{"compound": "thiogallate-type CdAl2Se4", "system": "cell parameters taken from MgAl2Se4", "experiment": "unstrained CdAl2Se4 (I-4): band gap = 2.95 eV (single crystal, 295 K, transmittance and reflectance)", "method": "HSE", "calculated smallest direct gap [eV]": 3.139}
{"compound": "O3 S3 Sc1 Sr2 W1", "space_group": "Cm, no. 8", "method": "r²SCAN+D3(BJ)-ATM", "volume [Å³ per atom]": 17.7}
{"compound": "Au1 Cl1 O1", "space_group": "P-1, no. 2", "experiment": "Au1 Cl1 O1 (R-3): volume = 18.98 Å³/atom (diffraction)", "method": "rVV10", "volume [Å³ per atom]": 18.7}
{"compound": "Al3 Si1 Ta2", "space_group": "Fmmm, no. 69", "method": "r²SCAN+SOC", "energy of formation [eV per atom]": -0.02}